CaMg2AsP [No. 11]; HSE06; computed least direct gap 2.00 eV
Mg6Sb2Te3 [No. 44]; HSE06; computed least direct gap 1.61 eV; computed band gap with spin-orbit coupling 1.60 eV
BaRu2O6 [No. 162]; HSE06; computed least direct gap 2.27 eV
TaSi4N7 [No. 216]; HSE06; computed least direct gap 3.00 eV; computed band gap with spin-orbit coupling 2.91 eV
O3-NaRhO2; HSE06; computed least direct gap 3.37 eV; density 6.13 g/cm³; energy above competing phases -152 meV/atom; vs experimental value: band gap 1.8 eV (298 K, UV-vis diffuse reflectance)
Mg2Be6Te3Se5 [No. 1]; HSE06; computed least direct gap 3.01 eV
MgSnO3 (magnesium metastannate) [No. 62]; HSE06; computed least direct gap 4.09 eV; density 5.81 g/cm³; energy above competing phases 82 meV/atom
Tm3AlO6 [R-3]; HSE06 (remark: 4f levels left out); computed least direct gap 6.57 eV; computed band gap with spin-orbit coupling 6.33 eV
Al2PBr3 [I-42d]; HSE06; computed least direct gap 3.88 eV
NaLiMgSiTe4 [No. 82]; HSE06; computed least direct gap 2.74 eV; computed band gap with spin-orbit coupling 2.22 eV
BeV2O4 [No. 14]; r2SCAN+U; computed least direct gap 1.03 eV
pseudobrookite Sc2TiO5; HSE06; computed least direct gap 5.01 eV
HgZn3O4 [No. 31]; HSE06; computed least direct gap 1.27 eV; computed band gap with spin-orbit coupling 1.25 eV; density 7.27 g/cm³; energy above competing phases 55 meV/atom
Zn6Ga2O9 [No. 162]; r2SCAN; computed least direct gap 2.11 eV
Ag2TeO3 (silver(I) tellurite) [No. 14]; HSEsol; computed least direct gap 3.30 eV; computed band gap with spin-orbit coupling 3.11 eV; density 7.24 g/cm³; energy above competing phases 64 meV/atom
Tb3SbSe3 [I4132]; HSE06 (remark: 4f levels left out); computed least direct gap 0.75 eV; computed band gap with spin-orbit coupling 0.56 eV
Ba3Cu2Se2F4 [No. 139]; HSE06; computed least direct gap 2.72 eV; computed band gap with spin-orbit coupling 2.64 eV; density 5.70 g/cm³; energy above competing phases 4 meV/atom
Sr3GeN3 [R-3]; HSE06; computed least direct gap 1.17 eV
Ca2SnGeTe4 [R-3m]; HSE06; computed least direct gap 1.59 eV; computed band gap with spin-orbit coupling 1.45 eV
Li2CaTiO4 [No. 62]; HSE06; computed least direct gap 6.47 eV
BaMgVN3 [No. 63]; HSE06; computed least direct gap 0.73 eV
Ba2TbGaSe5 [Cmc21]; HSE06 (remark: 4f levels left out); computed least direct gap 1.95 eV; computed band gap with spin-orbit coupling 1.83 eV
Na2BiSbSe4 [Imma]; HSE06; computed least direct gap 1.84 eV
Mg3Si2Te6 [No. 163]; r2SCAN+rVV10; computed least direct gap 1.78 eV